Calculations on AlB2-type vanadium diboride (P6/mmm, no. 191) (+1.6% uniaxial strain along [1-100]) with PET-OMat-S (machine-learned potential) yield a mean atomic volume of 7.9 Å3/atom. In experiments on unstrained VB2 (P6/mmm), the volume is 7.82 Å³/atom (diffraction).